crystal; space group; method; volume [Å³/atom]; measured
MnPdGe2; #11; r2SCAN; 16.1; -
CuAl2SiTe6; #82; r2SCAN+rVV10; 29.6; -
SrSmCrRuO6; #13; r2SCAN; 11.7; -
CuCo2O4; #2; r2SCAN+U; 9.7; -
YTiO3; #148; r2SCAN+U; 12.6; YTiO3 (Pnma): volume = 11.47 Å³/atom (127 K, diffraction)
Y2Mn3P4; #164; r2SCAN+rVV10; 20.1; -
YRhGaSb3; P3m1; r2SCAN+rVV10; 24.4; -
LaRh; Cmcm; r2SCAN; 23.6; -